First-principles data

1. HfS₂ (hafnium(IV) sulfide) (space group R3̄m), atomically thin sheet, 3 layers: rVV10 cleavage energy Ecl 0.36 J/m^2
2. Y₂LuScO₆ (space group P6̄m2): PBEsol elastic stiffness coefficient c13 100.0 GPa, elastic stiffness coefficient c33 220.3 GPa, elastic stiffness coefficient c44 75.78 GPa, Poisson's ratio νH in the Hill approximation 0.309, isotropic aggregate VP 6.464 km s⁻¹, transverse elastic wave velocity in the polycrystal 3.396 km s⁻¹
3. TaNbSn (space group I4mm): HSE06 mean density of states in a window of roughly ±0.2 eV centred on EF 0.324 states/eV per atom, mean Fermi speed 5.878 10⁵ m/s
4. Ti₃TaCu₂ (space group P4/mmm): PBEsol mean atomic volume 15.0 Å3/atom
5. wurtzite CdSe (space group P63mc), (10-10) surface, 14.9 Å film: WC ionisation energy 5.69 eV; vs lab value: CdSe (P63mc): ionisation energy 6.62 eV (photoemission)
6. MgGa3 (space group Pm-3m): r2SCAN a 4.136 Å, theoretical density 5.479 g cm⁻³, mean distance to the closest neighbouring atom 2.925 Å, smallest interatomic separation 2.925 Å
7. W2SeTe3 (space group P-3m1), As substituting for Se, 1 in 8: HSE06 (remark: doubtful) total magnetic moment per cell 0.500 μ_B, highest spin magnetic moment among all atomic sites 0.101 μ_B
8. Mn₂Hg₅, (100) slab, about 10 Å thick, with Cd for the outermost Hg: PBEsol+DMFT largest persistent d-electron local moment in the paramagnet 3.727 μ_B, max. instantaneous d moment 3.796 μ_B
9. LaScRhSi2 (space group I-4m2), (100) surface, 6.2 Å film: MACE-MPA-0 (machine-learned potential) specific surface energy 1.37 J/m^2
10. Sc₂NiAl₄Si₂, (001) slab, about 9 Å thick (on the ordered crystal's own axes), with Hf for the outermost Sc: LDA mean density of states in a window of roughly ±0.2 eV centred on EF 0.478 states/eV per atom
11. Ni4CuSe8 (space group F-43m), (001) surface, 14.8 Å film: r2SCAN calculated energy band gap 0.00 eV
12. indium orthovanadate-I, In-site Tl (site 1 of 2), 1 in 4: LDA (remark: doubtful: it includes the strain energy of another functional's geometry) ΔE_sub 2.65 eV
13. CaFeGe₂O₆ (space group C2/c), (001)-oriented surface, 10.4 Å film: r2SCAN mean distance to the closest neighbouring atom 1.824 Å, height difference between the highest and lowest nuclei in the film 9.327 Å, smallest interatomic separation 1.717 Å
14. Mg4La2AuAg (space group Amm2): r2SCAN ΔHf -0.39 eV per atom
15. Sr2NiGe2 (space group C2/m), (010) surface, 8.6 Å film: r2SCAN+SOC (remark: doubtful: it includes the strain energy of another functional's geometry) specific surface energy 0.90 J/m^2
16. TiRuRhZn, (110) slab, about 8 Å thick, with Ni for the outermost Rh: PBEsol (remark: doubtful) mean density of states in a window of roughly ±0.2 eV centred on EF 0.661 states/eV per atom
17. Hg3ZnS4 (space group Cm), (010) surface, 6.1 Å film: HSE06 calculated direct band gap 2.034 eV
18. CsSnFBr2 (space group P-1), neutral Br vacancy (site 1 of 2), 30-atom cell: HSE06 average outward movement of the atoms coordinating the defect site -0.354 Å, maximum host-atom displacement Δr_max 0.775 Å
19. Ti₃Mo₂Pt (space group Cmmm), (010)-oriented surface, 13.2 Å film: r2SCAN specific surface energy 2.26 J/m^2
20. Cd₄MgZn₃S₂Te₆ (space group Cm): r2SCAN ΔHf -0.65 eV per atom
21. AuIn₄Sb (space group R3̄m): PET-MAD-S 1.6 (machine-learned potential) ΔHf -0.13 eV per atom
22. InSn₂Br₅ (space group Fmmm), In-site Zn, 1 in 4: PBEsol (remark: doubtful: the cell's symmetry or starting geometry may have kept it from a lower structure) ΔE_sub 1.92 eV
23. H2P2ZrO6 (space group P-3), sheet, 1 layer: r2SCAN+D3(BJ) me* 1.21 mₑ
24. Sn₄As₃S (space group Cmmm): LDA mean density of states in a window of roughly ±0.4 eV centred on EF 0.422 states/eV per atom
25. CaV₂O₆ (calcium metavanadate) (space group C2/c), (001)-oriented surface, 8.3 Å film: r2SCAN+D3(BJ) specific surface energy 0.74 J/m^2
26. Al₅N₄P (space group Imm2): PBEsol mean density of states in a window of roughly ±0.4 eV centred on EF 0.076 states/eV per atom
27. CoNiGe (space group P-62m), (10-10) surface, 5.7 Å film: PBEsol+DMFT largest persistent d-electron local moment in the paramagnet 0.902 μ_B, max. instantaneous d moment 1.586 μ_B, quasiparticle mass enhancement 2.590
28. Sr5InGe2 (space group Fmmm), neutral In vacancy, 32-atom cell: rev-vdW-DF2 mean density of states in a window of roughly ±0.4 eV centred on EF 0.681 states/eV per atom
29. ErIr₂Si₂ (space group I4/mmm): r2SCAN mean atomic volume 16.3 Å3/atom
30. Hf₂ZrIrAu₂Al₃ (space group Amm2), neutral Hf antisite on the Al site (site 2 of 2), 36-atom cell, from the pure elements: HSE06 (remark: doubtful: it includes the strain energy of another functional's geometry) ΔEf 1.29 eV
31. Hf₂MnRh (space group P4/mmm), (110)-oriented surface, 11.2 Å film: r2SCAN (remark: doubtful) specific surface energy 2.02 J/m^2
32. Cr3Si-type Nb₃Rh, Nb-site Pd, 1 in 24: HSE06 mean density of states in a window of roughly ±0.4 eV centred on EF 0.592 states/eV per atom